Ta₅Pd₃Se in P4/nmm by r²SCAN -> average volume per atom 17 Å³/atom
Cd₂TeS in P4̄m2 by r²SCAN -> average volume per atom 30 Å³/atom
RbWN₂ in Fd3̄m by r²SCAN -> average volume per atom 20 Å³/atom
BiTiSbO₆ in P312 by vdW-DF-cx -> average volume per atom 13 Å³/atom
ZnB₂Se₄ in I4̄ by r2SCAN+rVV10 -> average volume per atom 18 Å³/atom
Nb₃Si in I4̄ by r²SCAN -> average volume per atom 17 Å³/atom [observed: Nb3Si (Pm-3m): volume = 18.79 Å³/atom (diffraction)]
NdBiTe in P4/nmm by r2SCAN+rVV10 -> average volume per atom 31 Å³/atom
Cu₆Zn₆Al in I4/mmm by r²SCAN -> average volume per atom 13 Å³/atom
NaBaAsS3 in P-3 by r2SCAN+D3 -> average volume per atom 26 Å³/atom
MgMo₂N₃ in P6₃/mmc by PBEsol -> average volume per atom 10 Å³/atom
Hf₂TiPt₃Zn₃ in Cmcm by r²SCAN -> average volume per atom 17 Å³/atom
γ-GeSi₂N₄ by r²SCAN -> average volume per atom 9 Å³/atom
Ti₄GeB₄N in R3̄m by PBEsol -> average volume per atom 10 Å³/atom
NaLaSnTe₃ in Imm2 by r2SCAN+rVV10 -> average volume per atom 34 Å³/atom
AgCu₂Sc₃Se₆ in C2/m by r²SCAN -> average volume per atom 21 Å³/atom
TaTe in Pnma by r²SCAN -> average volume per atom 22 Å³/atom
cadmium diarsenide in Pna2₁ by r²SCAN -> average volume per atom 27 Å³/atom
Y₅Ge₆ in Cmmm by r²SCAN -> average volume per atom 22 Å³/atom
Sc₂SeS₂ in Immm by r²SCAN -> average volume per atom 23 Å³/atom
InGaTeSe in R3m by r²SCAN -> average volume per atom 31 Å³/atom
KGa₃Al₂SnP₆ in R3m by HSE06 -> average volume per atom 22 Å³/atom
Li2GaB2 in R-3m by r2SCAN+rVV10 -> average volume per atom 12 Å³/atom
BeIn₂S₄ in Fd3̄m by HSE06 -> average volume per atom 20 Å³/atom
Sr₂YO₃ in Immm by r2SCAN+rVV10 -> average volume per atom 16 Å³/atom
SmPaO₄ in P4/mmm by HSE06 -> average volume per atom 13 Å³/atom
CoRhAl₆ in P31m by r²SCAN -> average volume per atom 14 Å³/atom
rosiaite-type strontium metaantimonate by HSE06 -> average volume per atom 15 Å³/atom [observed: volume = 14.35 Å³/atom (294 K, diffraction)]
ilmenite-type zinc tin trioxide by HSE06 -> average volume per atom 11 Å³/atom
HfNbO₃N in P2₁ by r²SCAN -> average volume per atom 11 Å³/atom
KTlSe in R3m by r2SCAN+rVV10 -> average volume per atom 34 Å³/atom
rock-salt beryllium monoxide by HSE06 -> average volume per atom 6 Å³/atom [observed: BeO (P63mc): volume = 6.90 Å³/atom (diffraction)]
Al₂WO₆ in P6/mcc by r2SCAN0 -> average volume per atom 14 Å³/atom